Calculated properties

Formula, Space group, Case, Method, Remark, Result, experiment
Al3GaC2O2, Fmm2, -, GGA-PBEsol, doubtful, mean electronic relative permittivity 5.835; long-wavelength refractive index (mean over directions) 2.416, -
Sb2Se2Te, R3m, -1% [0001] uniaxial strain, r²SCAN+D3(BJ), -, lattice constant a 4.121 Å; lattice constant c 29.23 Å; density 6.131 g/cm³; mean distance to the nearest neighbour 2.903 Å; shortest distance from Se to its first shell of neighbours 2.812 Å; longest distance from Se to its first shell of neighbours 3.013 Å, "unstrained Sb2Se2Te (R3m): a = 4.112, c = 29.495 Å (diffraction)"
La3YIn2Se3S3, Cm, -, BEEF-vdW, -, energy of formation -1.59 eV/atom, -
ordered Sc0.25In0.25Al0.5N, P-4m2, (001) in-plane biaxial strain of +2.4%, HSEsol, -, calculated band gap 3.03 eV, -
ZnIn3SbTe4, P1, -, LDA, -, energy of formation -0.30 eV/atom, -
Ga2Al2P3Bi, P3m1, -, LDA, -, density of states within about 0.2 eV of the Fermi level 0.147 states/eV per atom, -
Ba2IBr3, P-4m2, -, HSE06+BSE, -, binding energy of the lowest direct exciton 0.651 eV; refractive index at 589 nm with excitons 2.034, -
AlNiF6, R-3, -, rMS-RPBEl, -, density of states within about 0.2 eV of the Fermi level 0.654 states/eV per atom; spin polarisation near the Fermi level 100 %; largest spin moment on one atom 0.960 μB, -